Q: What does MACE-MPA-0 (machine-learned potential) give for MgAlGaSnAs4 (I-4, No. 82) (at 2 GPa)?
A: The atomic volume is 25 A^3/atom.

When unstrained CuGaCl4 (P-42c) is measured, the volume is 24.90 Å³/atom (288 K, diffraction).
Task: estimate the MACE-MPA-0 (machine-learned potential) result for CuGaCl4 (I-4, No. 82) (-1% biaxial strain in the (001) plane) (remark: doubtful: it relaxed to a cell whose proportions differ from the given one's by over 8%).
Answer: atomic volume 29 A^3/atom

Task: estimate the DFT-PBEsol result for LiTlI2 (Cmcm, No. 63).
Answer: atomic volume 35 A^3/atom

Experiment gives unstrained TaN (P-6m2) a volume of 10.78 Å³/atom (diffraction).
Q: What does r²SCAN+SOC give for theta-tantalum(III) nitride (P-6m2, No. 187) (+1.5% biaxial strain in the (10-10) plane)?
A: The atomic volume is 11 A^3/atom.

Task: estimate the PET-OMat-S (machine-learned potential) result for VTaNbC3 (P4mm, No. 99).
Answer: atomic volume 11 A^3/atom

Q: What does DFT (LDA) give for CsScS2 (P63/mmc, No. 194) (-3% uniaxial strain along [1-100])?
A: The atomic volume is 24 A^3/atom.

In experiments on ScRh3 (Pm-3m), the volume is 14.83 Å³/atom (diffraction).
Task: estimate the PET-OMAD-S (machine-learned potential) result for L12 ScRh3.
Answer: atomic volume 14 A^3/atom

Q: What does DFT-r2SCAN give for CuSbF6 (cuprous hexafluoroantimonate) (R-3, No. 148)?
A: The atomic volume is 15 A^3/atom.

When Ag2LaSi2 (I4/mmm) is measured, the volume is 19.63 Å³/atom (diffraction).
Q: What does LAK give for Ag2LaSi2 (P4/mmm, No. 123)?
A: The atomic volume is 21 A^3/atom.

Q: What does DFT-PBEsol give for Ga3AlBAs5 (R3m, No. 160)?
A: The atomic volume is 21 A^3/atom.

Task: estimate the GAM result for Ga3AlAs3Sb (R3m).
Answer: atomic volume 26 A^3/atom

Task: estimate the TM result for MoRh (Cmmm).
Answer: atomic volume 15 A^3/atom

Q: What does DFT-HSE06 give for Mg2HgZn2O5 (R3m) (at 6 GPa)?
A: The atomic volume is 12 A^3/atom.

Q: What does AM05 give for ReMo2Mn (F-43m, No. 216) (remark: not the ground state)?
A: The atomic volume is 14 A^3/atom.

Task: estimate the DFT-r2SCAN result for Cd2TiSe2S2 (Fmm2).
Answer: atomic volume 27 A^3/atom

Q: What does rev-vdW-DF2 give for Ta2HfW5 (P-4m2, No. 115)?
A: The atomic volume is 17 A^3/atom.

Q: What does DFT-r2SCAN give for AgNiP (P-6m2, No. 187)?
A: The atomic volume is 15 A^3/atom.

Q: What does DFT-PBEsol give for Ti3Ni (P4/mmm, No. 123)?
A: The atomic volume is 15 A^3/atom.

Task: estimate the DFT-r2SCAN result for TaTi3Si4 (Pm, No. 6).
Answer: atomic volume 15 A^3/atom

Q: What does DFT-r2SCAN give for TaNb2Sb3 (Imm2, No. 44) (at 6 GPa)?
A: The atomic volume is 20 A^3/atom.

Task: estimate the DFT-r2SCAN result for BaFe2C2 (I4/mmm, No. 139) (-3% biaxial strain in the (001) plane).
Answer: atomic volume 13 A^3/atom

In the lab, Sn (Fd-3m) shows a volume of 34.19 Å³/atom (diffraction).
Q: What does DFT-PBEsol give for α-elemental tin (Fd-3m, No. 227)?
A: The atomic volume is 35 A^3/atom.

Experimentally, MgP4 (P21/c) has a volume of 19.46 Å³/atom (diffraction).
Task: estimate the PBEsol+D3 result for MgP4 (P21/c).
Answer: atomic volume 19 A^3/atom

Q: What does DFT (LDA) give for BaSrAuAs (F-43m, No. 216)?
A: The atomic volume is 28 A^3/atom.

Q: What does DFT-PBEsol give for TiNb2Mn3 (P4/mmm, No. 123) (+1% uniaxial strain along [100])?
A: The atomic volume is 14 A^3/atom.

Measurements on Ti2Sn (P63/mmc) find a volume of 17.81 Å³/atom (diffraction).
Q: What does DFT-PBEsol give for Ti2Sn (P63/mmc, No. 194)?
A: The atomic volume is 18 A^3/atom.

Q: What does OFR2 give for Ti2Se3 (R-3c, No. 167) (+1% biaxial strain in the (0001) plane)?
A: The atomic volume is 20 A^3/atom.

Task: estimate the DFT-r2SCAN result for FeNi2Ge (Fm-3m, No. 225).
Answer: atomic volume 12 A^3/atom

Q: What does PET-OMat-S (machine-learned potential) give for HfIrCu4 (F-43m, No. 216)?
A: The atomic volume is 13 A^3/atom.

Task: estimate the r²SCAN+rVV10 result for BaSrPtO3 (C2/m).
Answer: atomic volume 16 A^3/atom

Q: What does DFT-HSE06 give for Nb2W2CN3 (Pmm2)?
A: The atomic volume is 10 A^3/atom.

Task: estimate the OFR2 result for HfIr2Ga (Fmmm, No. 69).
Answer: atomic volume 15 A^3/atom